DFT results

We ran RPBE on Co3Ge2SiTi3 in P-6 and found that its calculated band gap is 0.00 eV. When ideal β-cristobalite GeO2 is calculated with DFT (PBEsol), the calculated band gap is 2.41 eV. Measurements on GeO2 (amorphous) find an optical gap of 5.6 eV (absorption edge, fused glass). We ran DFT (r2SCAN) on CoNa2O4Sn in C2/m and found that its calculated band gap is 1.30 eV. When zinc-blende SZn is calculated with HSE06@PBE, the calculated band gap is 3.43 eV. Experiment gives SZn (F-43m) a band gap of 3.7 eV (zincblende, 300 K). When AlH4Li in P-43m (+1.5% biaxial strain in the (110) plane, other dimensions held) is calculated with HSE06@PBE, the calculated band gap is 4.96 eV. When LaB2 in I4/mmm (on the lattice of LaC2) is calculated with DFT (LDA), the calculated band gap is 0.00 eV. When F8PbSr3 in Cmmm (on the lattice of Ca3PbF8) is calculated with HSE06@PBE, the calculated band gap is 6.43 eV. We ran r2SCAN+rVV10 on WMo3SeTe7 in P3m1 (+1.5% biaxial strain in the (0001) plane) and found that its calculated band gap is 0.39 eV. When ordered Ga0.5Al0.5N in P3m1 is calculated with DFT (PBEsol), the calculated band gap is 2.81 eV. We ran DFT (LDA) on D022 Al3V in I4/mmm and found that its calculated band gap is 0.00 eV. We ran GFN1-xTB (tight binding) on CGeSi2 in P3m1 (+0.8% biaxial strain in the (11-20) plane) and found that its calculated band gap is 0.00 eV. We ran GW (G0W0 from LDA) on NNaSn in P63mc and found that its calculated band gap is 1.72 eV. When Hf2InN5Sc2 in R-3m (at 3 GPa) is calculated with DFT (r2SCAN), the calculated band gap is 0.28 eV. We ran HSE06@PBE on Ga3InS2Se2 in P3m1 (+3.6% biaxial strain in the (10-10) plane) and found that its calculated band gap is 1.43 eV. When ordered W0.75Mo0.25O3 in I4mm (+2.4% biaxial strain in the (001) plane) is calculated with HSE06@PBE, the calculated band gap is 1.92 eV. We ran LDA (VWN)+SOC on a 2D sheet of PbSb2Te4 and found that its calculated band gap is 0.42 eV. When cubic BaO3Zr in Pm-3m (+1.2% uniaxial strain along [111]) is calculated with GW (G0W0 from PBEsol), the calculated band gap is 4.70 eV. Measurements on unstrained BaO3Zr (cubic perovskite, Pm-3m) find a band gap of 5.3 eV. We ran GW (G0W0 from PBE) on wurtzite GaN in P63mc (-1.5% biaxial strain in the (11-20) plane) and found that its calculated band gap is 3.19 eV. As measured, unstrained GaN (P63mc) has a band gap of 3.39 eV (300 K). We ran PBE0 on zinc-blende CdTe in F-43m (on the lattice of HgTe) and found that its calculated band gap is 2.27 eV. Experiment gives unstrained CdTe (zinc blende, F-43m) a band gap of 1.5 eV. We ran HSE06@PBE on Si3Sn in P-4m2 (+1.6% biaxial strain in the (001) plane) and found that its calculated band gap is 0.92 eV. We ran AM05 on TiSnS4 in Imma (+1.8% shear strain between [010] and [001]) and found that its calculated band gap is 0.00 eV. We ran DFT (PBE) on Mn2O4Zn in I41/amd (+2.4% uniaxial strain along [001], other dimensions held) (remark: not the ground state) and found that its calculated band gap is 0.55 eV. In the lab, Mn2O4Zn (spinel, I41/amd) shows a band gap of 1.7 eV (p-type). When Te2Zr in Pa-3 is calculated with HSEsol, the calculated band gap is 0.00 eV. We ran DFT (LDA) on TiOCl in Pmmn (-1.5% biaxial strain in the (001) plane) and found that its calculated band gap is 0.00 eV. Experiment gives unstrained TiOCl (orthorhombic FeOCl type, Pmmn) a band gap of 2.0 eV (optical spectroscopy). We ran HSE06@PBE on InAlSb2 in P-4m2 and found that its calculated band gap is 0.87 eV. When B2GaLaO6 in R3 is calculated with hybrid DFT (HSE06), the calculated band gap is 5.36 eV. When AlGaHfMoO8 in Cm (-1.2% biaxial strain in the (010) plane) is calculated with HSE06@PBE, the calculated band gap is 3.53 eV. We ran PBE+D3(BJ) on BGaP2 in P3m1 (+1.6% biaxial strain in the (0001) plane, other dimensions held) and found that its calculated band gap is 0.40 eV. When ZnCdC2O6 in R-3 is calculated with HSE06@PBE, the calculated band gap is 5.22 eV. We ran DFT (LDA) on Co3NiSi8 in R-3m and found that its calculated band gap is 0.00 eV. When Ba3I4O2Sr in Cm (-3.6% uniaxial strain along [010]) is calculated with HSE06@PBE, the calculated band gap is 4.46 eV. We ran GW (G0W0 from LDA) on HfO2 in P42/nmc (-1.5% biaxial strain in the (110) plane) and found that its calculated band gap is 6.42 eV. When unstrained HfO2 (P21/c) is measured, the band gap is 5.9 eV.